First-principles data

## Mo2GaC [R-3m], on the lattice of Cr2GaC
DFT-r2SCAN results
average distance from each atom to its closest neighbor: 2.196 Å
Mo-site bond length averaged over the 3 nearest neighbours: 2.052 Å

## Mg₂HgZn₂S₅ [I-4m2, no. 119], under 1.5 GPa
DFT-r2SCAN results
lowest optical-branch frequency at the BZ center (negative for an imaginary mode): 28.12 cm-1
average high-frequency dielectric constant: 5.145
mean long-wavelength refractive index: 2.268
birefringence (n_e − n_o): -0.058

## Al₃InSi₂S₂ [C2, no. 5]
DFT-PBEsol results
bulk modulus: 64 GPa

## Zn5Se3STe [Cm], +1% biaxial strain in the (001) plane
DFT-r2SCAN results
E_strain: 1.245 meV atom⁻¹
average in-plane normal stress (+ tensile, − compressive): 0.854 GPa

## NbNi₂Al [P6₃/mmc, no. 194]
DFT-PBEsol results
bulk modulus: 197 GPa

## InSiTe₃ [P-31m, no. 162], -2.4% uniaxial deformation along [1-100]
HSE06+D3 results
a-axis lattice constant: 6.936 Å
lattice parameter c: 7.332 Å
theoretical density: 5.630 g/cm3
average distance from each atom to its closest neighbor: 2.550 Å
minimum distance from In to its nearest neighbors: 2.964 Å
first-shell In bond distance (max.): 3.014 Å

## CdSe [P42/mnm], +3.6% shear strain between [110] and [001]
bond-order (force field) results
E_strain: 1.818 meV atom⁻¹
stress in shear: 0.552 GPa

## Ti₂ZnN MAX phase
DFT-PBEsol results
basal-plane resistivity due to electron-phonon scattering at 300 K: 27.33 micro-ohm cm
phonon-induced electrical resistivity in the c direction at 300 K: 47.55 micro-ohm cm
dimensionless electron–phonon coupling λ_el-ph: 0.423
electron mean free path λ (300 K): 5.132 nm

## NbAgCu₄ [F-43m, no. 216]
DFT-PBEsol results
calculated VBM–CBM gap: 0.00 eV

## MgMnNi₄Au₂N₂ [I4/mmm, no. 139]
DFT-HSE06 results
remark: not the ground state; doubtful
formation energy from the elements: -0.30 eV atom⁻¹

## InAlPAs [Pmm2], +0.75% uniaxial strain along [001]
DFT-r2SCAN results
mean atomic volume: 24.3 A^3/atom

## BAlAs2 [Pmm2], -3% biaxial strain in the (001) plane
PET-OMat-S+D3(BJ) (machine-learned potential) results
E_strain: 17.23 meV atom⁻¹
average in-plane normal stress (+ tensile, − compressive): -5.394 GPa

## AlB2-type calcium disilicide [P6/mmm, no. 191], under 10 GPa
BLYP results
remark: without LO-TO splitting
highest-frequency Γ mode without LO–TO splitting: 446 cm-1
experiment: CaSi2 (layered Zintl phase, R-3m) at ambient pressure: highest zone-centre phonon 415 cm⁻¹ (powder, Raman spectroscopy)

## ZnAlAsSe [R3m, no. 160]
SevenNet-0+D3(BJ) (machine-learned potential) results
mean atomic volume: 22.6 A^3/atom

## Rb2ZrI6 [Fm-3m]
rMGGAC results
calculated VBM–CBM gap: 2.34 eV

## scheelite-type zirconium germanate
LAK results
remark: doubtful: it includes the strain energy of another functional's geometry
formation energy from the elements: -2.89 eV atom⁻¹

## GaBN₂ [Cm, no. 8]
DFT-PBEsol results
Hill-averaged shear modulus G_H: 162.4 GPa
Young's modulus E in the Hill approximation: 402.5 GPa
highest Gamma-point phonon wavenumber of the calculated cell: 1013 cm-1
formation energy referenced to the P63mc phases of GaN and BN: 342.8 meV atom⁻¹
Poisson's ratio ν_H in the Hill approximation: 0.239
empirically estimated Vickers hardness: 24.52 GPa

## Mg2Cd4S3Se3 [Cm], on the lattice of Mg2Pb4S3Se3
MACE-MPA-0 (machine-learned potential) results
lowest optical-branch frequency at the BZ center (negative for an imaginary mode): -39.58 cm-1

## RbCrF₆ [R-3, no. 148], (0001) biaxial strain, ε_∥ = -3.6%, ε_⊥ = 0
mBJ results
net spin moment: 0.12 μ_B/atom

## Li₂InYSe₄ [P2/m, no. 10]
r2SCAN+D3(BJ) results
remark: doubtful
average high-frequency dielectric constant: 6.987
mean long-wavelength refractive index: 2.643

## CaAuSi₂ [P6₃/mmc, no. 194]
MACE-MPA-0 (machine-learned potential) results
formation energy from the elements: -0.28 eV atom⁻¹

## wurtzite ZnSe [P63mc], -0.5% uniaxial strain along [11-20]
DFT-PBEsol results
remark: doubtful
average high-frequency dielectric constant: 7.240
mean long-wavelength refractive index: 2.691
experiment: unstrained ZnSe (F-43m): electronic permittivity 6.1 (300 K), refractive index 2.61 (at 600 nm)

## Pt₂Cu₂AsPS₄ [Cm, no. 8]
DFT-HSE06 results
remark: doubtful
calculated VBM–CBM gap: 0.70 eV

## FeRh₂Pb [I4/mmm, no. 139]
DFT-r2SCAN results
mean atomic volume: 15.7 A^3/atom

## VW3CN3 [Amm2]
DFT (LDA) results
remark: doubtful: it includes the strain energy of another functional's geometry
formation energy from the elements: -0.74 eV atom⁻¹

## Ba₂Cu₂CoO₂Se₂ [I4/mmm, no. 139]
DFT-r2SCAN results
remark: doubtful: the run may have ended in a false, metastable or unconverged electronic or spin state; without LO-TO splitting
highest-frequency Γ mode without LO–TO splitting: 429 cm-1

## BaZn₃In [I4mm, no. 107]
PET-MAD-S 1.6 (machine-learned potential) results
mean atomic volume: 23.7 A^3/atom

## B₅P₂AsBi₂ [C2, no. 5]
DFT (LDA) results
mean atomic volume: 14.5 A^3/atom

## scheelite-type YVO4 [I41/a]
DFT-HSE06 results
mean atomic volume: 11.7 A^3/atom
experiment: YVO4 (I41/amd): volume 13.28 Å³/atom (diffraction)

## TaMoS4 [P1]
HSE06+D3(BJ) results
calculated VBM–CBM gap: 0.00 eV

## PbSe₂ (lead diselenide) [Pa-3, no. 205], under biaxial strain of +1.2% in the (111) plane
DFT (LDA) results
E_strain: 0.616 meV atom⁻¹
average in-plane normal stress (+ tensile, − compressive): 0.283 GPa

## CsNaHgO₂ [I4mm, no. 107]
DFT-PBEsol results
remark: without LO-TO splitting
highest-frequency Γ mode without LO–TO splitting: 632 cm-1